According to DFT (r2SCAN), P2S5 [Fdd2, no. 43] has a formation energy of -0.1 eV/atom. Experimentally, P4S10 (P-1) has a formation enthalpy of -309 kJ/mol (298 K).
At the DFT-PBEsol level, fluorite TiO2 [Fm-3m] shows a volume of 9 Å³/atom. In the lab, TiO2 (P42/mnm) shows a volume of 10.41 Å³/atom (diffraction).
At the DFT-PBEsol level, Br6Cs3Y [Fm-3m, no. 225] (at 3 GPa) (remark: doubtful) shows a hole mass (harmonic mean over directions) of 2.451 m_e.
According to DFT (LDA), cubic perovskite BaO3Ti (at 4 GPa) has a volume of 12 Å³/atom. Measurements on BaO3Ti (Pm-3m) at ambient pressure find a volume of 13.14 Å³/atom (298 K, diffraction).
According to DFT (LDA), NbSi8TaTi2V4 [Amm2, no. 38] (-2.4% uniaxial strain along [100]) has a density of states within about 0.4 eV of the Fermi level of 0.631 states/eV per atom.
According to DFT-PBEsol, GaInNSb [R3m, no. 160] (-1% biaxial strain in the (0001) plane) has a density of states within about 0.2 eV of the Fermi level of 0.240 states/eV per atom and a mean in-plane stress, positive in tension of -1.419 GPa.
At the DFT-PBEsol level, CuZn2O3 [Cm] (remark: doubtful) shows a density of states within about 0.4 eV of the Fermi level of 0.493 states/eV per atom and a spin polarisation near the Fermi level of -19.33 %.
According to EAM (force field), Co9MoTa2 [R3m, no. 160] has a bulk modulus of 195 GPa.
According to DFT-PBEsol, ilmenite FeO3Ti (+4.5% shear strain between [1-100] and [0001]) has a density of states within about 0.2 eV of the Fermi level of 0.376 states/eV per atom, a spin polarisation near the Fermi level of -100 %, a largest spin moment on one atom of 3.534 μB, an energy relative to the unstrained cell of 3.167 meV/atom and a shear stress of 2.355 GPa. When unstrained FeO3Ti (ilmenite, R-3) is measured, the ordered moment is 4 μB (for Fe).
According to DFT-PBE, AlNbO4 [P-4m2, no. 115] (at 5 GPa) has a lowest optical phonon at the zone centre (negative if imaginary) of -25.46 cm⁻¹.
According to PET-OMAD-S (machine-learned potential), Ag2GaInS4 [I-4, no. 82] has a volume of 22 Å³/atom.
At the DFT-PBEsol level, AlGaO3 [Pmn21, no. 31] (+1% biaxial strain in the (001) plane, other dimensions held) shows a mean distance to the nearest neighbour of 1.745 Å, a shortest distance from Al to its first shell of neighbours of 1.682 Å and a longest distance from Al to its first shell of neighbours of 1.813 Å.
At the r2SCAN+D3(BJ) level, BiBrSe [Pnma, no. 62] shows a mean electron effective mass of 0.33 m_e.
According to DFT (r2SCAN), Cs3F5Pt [P4/mbm, no. 127] has a volume of 23 Å³/atom.
At the PBE+D3(BJ) level, S4TiZr [P3m1, no. 156] (+0.75% uniaxial strain along [11-20]) (remark: doubtful: the gap is so narrow that the bands may be inverted) shows a mean electron effective mass of 0.98 m_e.
At the DFT-PBE level, hexagonal delafossite CuO2Sc (-0.8% biaxial strain in the (0001) plane) shows a strain normal to the (0001) plane of 0.429 %.